compound, space group, functional, r2SCAN+SOC band gap [eV], measured
C28H26Cu2N6S4, P-1, r²SCAN+SOC, 0.62, -
C22H16N2O2, P-1, r²SCAN+SOC, 1.29, -
Rb2LiAlAs2, Ibam, r²SCAN+SOC, 1.91, -
C18H10Br2N2O4, P21/c, r²SCAN+SOC, 1.31, -
Li2BaAs2, I4/mmm, r²SCAN+SOC, 0.33, -
Rb2Tl3NpO6, C2/m, r²SCAN+SOC, 0.82, -
In(TeO3)F, P21/c, r²SCAN+SOC, 3.98, -
LiAlCl4, P21/c, r²SCAN+SOC, 6.39, -
YTiBO5, C2/c, r²SCAN+SOC, 3.16, -
K3V(O2)4, I-42m, r²SCAN+SOC, 1.46, -
SrB2Se6, Cmc21, r²SCAN+SOC, 2.01, -
Ag3Mg2F7, I4/mmm, r²SCAN+SOC, 2.00, -
Cs2LiAcCl6, Fm-3m, r²SCAN+SOC, 5.95, -
ScPoBr, Pmmn, r²SCAN+SOC, 0.10, -
C14H18N2O5, P-1, r²SCAN+SOC, 3.07, -
C8H9BrN2O, P21, r²SCAN+SOC, 3.88, -
CaGeSiO5, C2/c, r²SCAN+SOC, 4.56, -
SrGeOS2, P212121, r²SCAN+SOC, 3.74, "band gap = 3.9 eV (298 K, UV-vis diffuse reflectance)"
Ag3SiF7, Cm, r²SCAN+SOC, 1.60, -
C4H8Br2N4, P21/c, r²SCAN+SOC, 3.83, -
C24H18Cl2N4O2, P-1, r²SCAN+SOC, 1.48, -
WO(SO4)2, P21/c, r²SCAN+SOC, 4.12, -
FrNa2Cu3P2, R-3m, r²SCAN+SOC, 0.54, -
C6H11NO3S, C2, r²SCAN+SOC, 4.65, -
C15H11Cl2NO2, P-1, r²SCAN+SOC, 2.44, -
Al2CS, P-4m2, r²SCAN+SOC, 0.80, -
K5ScO4, Pmmn, r²SCAN+SOC, 2.67, -
Ca3PtP2, Pnma, r²SCAN+SOC, 0.16, -
C14H16FN5O3, P-1, r²SCAN+SOC, 2.52, -
L-SbOF, -, r²SCAN+SOC, 3.54, -
Lu2CAt2, P-3m1, r²SCAN+SOC, 0.00, -
CaLaF5, C2/c, r²SCAN+SOC, 7.38, -